DFT results

Calculations on Al$_{2}$Co$_{3}$Ir$_{3}$ [P-6m2, No. 187] with PBEsol yield a lattice constant a of 5.339 Å and a c-axis length of 4.104 Å.

Calculations on MgOsO3 [R-3c] with AM05 yield a formation energy of -1.44 eV/atom.

Calculations on the (010) surface of ordered YSc$_{0.5}$In$_{0.5}$N$_{2}$ [C2/m, No. 12] (5.0 Å thin film) with r2SCAN+D3(BJ)-ATM yield an ionization potential of 3.34 eV.

With LDA, we obtain for ordered Ga$_{0.5}$Al$_{0.5}$Sb [R3m, No. 160] a formation energy of -0.13 eV/atom.

With r2SCAN, we obtain for Cd substituting for Sb (Cd$_{\mathrm{Sb}}$) in a sheet of ScGe$_{2}$SbSe$_{5}$ (1 in every 4 substituted) (remark: doubtful: it includes the strain energy of another functional's geometry) a substitution energy E$_{sub}$ of -0.85 eV.

With r2SCAN, we obtain for As substituting for Te (6-fold site) in a sheet of Sb2SeTe2 (7.14% As) (remark: doubtful) an electron work function of 5.48 eV.

Calculations on ReWS$_{4}$ [Cm, No. 8] with PBEsol yield an electronic DOS in a window of about ±0.2 eV centered on the Fermi energy of 0.423 states/eV per atom.

Calculations on AuAgK$_{2}$O$_{4}$ [P-1, No. 2] with PBEsol yield an average distance from Au to its 4 nearest neighbors of 2.006 Å.

With PBE, we obtain for the (001) surface of orthorhombic SnTi$_{3}$ (7.0 Å thin film) an electron work function of 4.22 eV.

With PBEsol, we obtain for Pb substituting for In (Pb$_{\mathrm{In}}$) in Ga$_{2}$InScO$_{6}$ [R3, No. 146] (1 in every 4 substituted) a calculated max. energy gap near E$_{F}$ of 1.541 eV and a calculated energy of the lowest unoccupied state relative to the highest occupied state of 0.000 eV.

Calculations on a two-dimensional (2D) nanosheet of ordered Hf$_{0.5}$Zr$_{0.5}$S$_{2}$ [C2/m, No. 12] (thickness of 2 layers) with PBE+D3(BJ) yield an ionization potential of 6.33 eV.

Calculations on a two-dimensional (2D) nanosheet of Sb$_{2}$Se$_{2}$Te [R3m, No. 160] (1 layer thick) with PBE+D3(BJ) (remark: doubtful) yield an electron affinity χ of 4.15 eV.

Calculations on FeCo [Imma, No. 74] with PBEsol yield a total magnetic moment per atom of 2.18 μB per atom. In the lab, FeCo (CsCl type (B2), Pm-3m) shows a saturation moment per atom of 2.35 μB (atomically ordered).

Calculations on Cu substituting for Ni (Cu$_{\mathrm{Ni}}$) (site 2 of 3) in NiFeB [Amm2, No. 38] (1 in every 8 substituted) with PBE yield an electronic DOS in a window of about ±0.4 eV centered on the Fermi energy of 0.799 states/eV per atom, a spin polarization near the Fermi level of -32.32 %, a total spin magnetic moment of the cell of 15.55 μB and a maximum local spin moment of 2.085 μB.

With PBE, we obtain for HfZrO4 [P21] a mean atomic volume of 11.5 Å3/atom.

Calculations on a neutral Zn-on-Mg antisite in MgZnF4 [Cmmm] (24-atom cell, from the pure elements) with PET-OMat-S (machine-learned potential) yield a formation enthalpy of 3.68 eV.

With vdW-DF-cx, we obtain for HfSiO$_{4}$ (hafnium(IV) silicate) [Pmma, No. 51] a formation energy of -3.00 eV/atom. Experimentally, HfSiO4 (hafnon (zircon structure), I41/amd) has a formation enthalpy of -2050.6 kJ/mol, or -3.5422 eV/atom (298 K, drop solution calorimetry).

With LDA, we obtain for the (10-10) surface of Mg2SnZn3S3Se3 [P31m] (18.1 Å film) an electron affinity χ of 3.73 eV.

With PBE, we obtain for the (10-10) surface of V$_{2}$C (vanadium hemicarbide) [P-3m1, No. 164] (9.9 Å thin film) a calculated E$_{g}$ of 0.00 eV. Measurements on bulk VC0.5 (alloy, orthorhombic, Pbcn) find a band gap of 0 eV (a metal, no gap).

Calculations on In$_{2}$O$_{3}$ (diindium trioxide) [R3m, No. 160] with r2SCANh+D4 yield a calculated max. energy gap near E$_{F}$ of 1.873 eV and a calculated energy of the lowest unoccupied state relative to the highest occupied state of 1.873 eV. Measurements on In2O3 (cubic bixbyite, Ia-3) find a band gap of 2.7 eV (single crystal, photoemission).

Calculations on a two-dimensional (2D) nanosheet of TiHf$_{2}$S$_{6}$ [C2/m, No. 12] (1 layer thick) with PBE+D3(BJ) yield an electron affinity χ of 5.56 eV.

With MS2, we obtain for the (11-20) surface of LaYO$_{3}$ (lanthanum yttriate) [P3m1, No. 156] (7.6 Å thin film) (remark: doubtful: it includes the strain energy of another functional's geometry) a γ$_{surf}$ of 1.15 J/m².

Calculations on the (11-20) surface of GaAlAsSb [P3m1] (4.2 Å film) with LDA (remark: doubtful: it includes the strain energy of another functional's geometry) yield a γ$_{surf}$ of 0.62 J/m².

Calculations on rock-salt SrO [Fm-3m] with PBE+D4 yield a calculated E$_{g}$ of 3.26 eV. Experimentally, it has a band gap of 6.1 eV (rocksalt, powder, O K-edge XES and XAS).

With HSE06@PBE, we obtain for the (11-20) surface of h-magnesium monoxide [P6$_{3}$/mmc, No. 194] (7.0 Å thin film) an ionization potential of 6.62 eV. In the lab, MgO (Fm-3m) shows an ionisation energy of 6.7 eV (MIES).

Calculations on a sheet of CdI2-type FeBr2 [P-3m1] (4 layers) with RPBE yield a total magnetic moment per atom of 1.33 μB per atom.

Calculations on Ge2As2Te5 [P-3m1] with r2SCAN yield a calculated max. energy gap near E$_{F}$ of 0.363 eV and a calculated energy of the lowest unoccupied state relative to the highest occupied state of 0.363 eV.

Calculations on the (100) surface of Al$_{5}$Ag [C2/m, No. 12] (21.2 Å thin film) with PW91 (remark: doubtful) yield an electronic DOS in a window of about ±0.2 eV centered on the Fermi energy of 0.379 states/eV per atom.

With PET-OMat-S (machine-learned potential), we obtain for the (11-20) surface of ordered In$_{0.5}$Ga$_{0.5}$Sb [P3m1, No. 156] (9.1 Å thin film) a γ$_{surf}$ of 0.32 J/m².

With RPBE, we obtain for NiPtSi$_{2}$ [Pmn2$_{1}$, No. 31] (remark: doubtful: it includes the strain energy of another functional's geometry) a formation energy of -0.55 eV/atom.

With PBE, we obtain for ordered Cd$_{0.5}$Hg$_{0.5}$Se$_{0.5}$Te$_{0.5}$ [P3m1, No. 156] a lattice constant a of 4.545 Å, a c-axis length of 7.446 Å, a D$_{calc}$ of 6.478 g/cm³, a mean nearest-neighbour (NN) spacing of 2.750 Å and a shortest nearest-neighbor distance of 2.716 Å.

Calculations on the (11-20) surface of ordered HgS$_{0.5}$Te$_{0.5}$ [R3m, No. 160] (6.6 Å thin film) with r2SCAN yield a γ$_{surf}$ of 0.16 J/m².